{"compound": "Ba3Sr3Ca8", "space_group": "P-1", "system": "neutral vacant Ba site (Va_Ba) (next to 2 Ba, 6 Ca and 4 Sr), 28-atom cell, from the pure elements", "method": "SCAN+rVV10", "remark": "doubtful: it includes the strain energy of another functional's geometry", "energy of formation [eV]": 1.1}
{"compound": "Sc3IrRhCu", "space_group": "C2/m", "method": "SOGGA", "near-Fermi-level density of states (DOS, window half-width ≈ 0.4 eV) [states/eV per atom]": 0.571}
{"compound": "CoNi2", "system": "(001) film, about 12 Å thick ({111} on the underlying cubic axes), with Cu for the outermost Ni", "method": "DFT-PBEsol", "near-Fermi-level density of states (DOS, window half-width ≈ 0.2 eV) [states/eV per atom]": 1.147, "spin polarization near the Fermi level [%]": -68.56, "maximum local spin moment [Bohr magnetons]": 1.731}
{"compound": "Mg2Y2Cu", "space_group": "Ibam", "system": "(100) surface, 12.7 Å film", "method": "DFT-HSE06", "near-Fermi-level density of states (DOS, window half-width ≈ 0.2 eV) [states/eV per atom]": 0.722}
{"compound": "Sr2CuO2ClBr", "space_group": "I4mm", "system": "(100) surface, 9.8 Å film", "method": "DFT-HSE06", "calculated band gap [eV]": 0.0}
{"compound": "NbS", "space_group": "P-3m1", "system": "Sn substituting for Nb, 1 in 18", "method": "PET-OMat-S (machine-learned potential)", "substitutional energy [eV]": 2.8}
{"compound": "In3PAs2", "space_group": "Imm2", "method": "DFT-HSE06", "calculated band gap [eV]": 0.7, "measured": "In3PAs2 (alloy, F-43m): band gap 0.7 eV (0 K, transmission edge and photoluminescence)"}
{"compound": "Sc2MnTeO8", "space_group": "Cmmm", "system": "substitutional vanadium on the Te site, 1 in 4", "method": "DFT-HSE06", "calculated max. energy gap near EF [eV]": 1.626, "maximum local spin moment [Bohr magnetons]": 2.998}
{"compound": "B1 CdS", "system": "substitutional Sc on the Cd site (Sc_Cd), 1 in 16", "method": "DFT-HSE06", "remark": "doubtful: it includes the strain energy of another functional's geometry", "substitutional energy [eV]": -3.2}
{"compound": "Au2Al", "system": "(110)-oriented film, about 10 Å thick, with Hg for the outermost Au", "method": "DFT-HSE06", "remark": "doubtful", "near-Fermi-level density of states (DOS, window half-width ≈ 0.2 eV) [states/eV per atom]": 0.209}
{"compound": "YGaN2", "space_group": "P3m1", "system": "(11-20) surface, 3.5 Å film", "method": "DFT-r2SCAN", "surface energy per unit area [J/m²]": 0.9}
{"compound": "HfZr2Ga2", "space_group": "P4/mbm", "system": "(101) surface, 11.5 Å film", "method": "DFT-HSE06", "remark": "doubtful: it includes the strain energy of another functional's geometry", "surface energy per unit area [J/m²]": 2.0}
{"compound": "Cd3Zn3S2Se4", "space_group": "Cm", "method": "HISS", "calculated max. energy gap near EF [eV]": 2.486, "calculated E_LUMO − E_HOMO [eV]": 2.486}
{"compound": "Pt", "space_group": "I4/mmm", "system": "(110) surface, 11.9 Å film", "method": "DFT-PBEsol", "surface energy per unit area [J/m²]": 1.7, "measured": "Pt (Fm-3m): mean surface energy 2.28 J/m² (solid at melting point)"}
{"compound": "TaWS2Se2", "system": "Br substituting for Se (next to 1 Ta and 2 W) in a sheet, 1 in 12", "method": "DFT-PBEsol", "near-Fermi-level density of states (DOS, window half-width ≈ 0.4 eV) [states/eV per atom]": 0.439}
{"compound": "alpha-Al2O3", "space_group": "R-3c", "system": "substitutional Fe on the Al site (Fe_Al), 1 in 16", "method": "vdW-DF2", "calculated E_LUMO − E_HOMO [eV]": 1.095}